Formula; Space group; System; Functional; Remark; Result; expt.
barium pernitride (BaN₂); C2/c; -; r2SCAN+SOC; -; volume 18.5 Å³/atom; volume 18.39 Å³/atom (295 K, diffraction)
In3AlSb2As2; C2; at 1.5 GPa; DFT (r2SCAN); -; lowest optical phonon at the zone centre (negative if imaginary) 49.26 cm⁻¹; -
YScCd; I4mm; -; OFR2; -; formation energy -0.18 eV/atom; -
MgCd₂Hg₂Te₅; R3m; -; AM05; -; formation energy -0.39 eV/atom; -
TaNbC; Fmmm; -; hybrid DFT (HSE06); -; lowest optical phonon at the zone centre (negative if imaginary) 130.0 cm⁻¹; -
Mo₂SiGe; Amm2; -; PET-OMAD-S (machine-learned potential); -; formation energy -0.19 eV/atom; -
TaRhNiCu; I4̄m2; -; hybrid DFT (HSE06); without LO-TO splitting; highest zone-center phonon frequency 236 cm-1; -
AgCuCdSnSeS₃; P1; biaxially strained by -3% in the (010) plane; DFT-PBEsol; without LO-TO splitting; highest zone-center phonon frequency 321 cm-1; -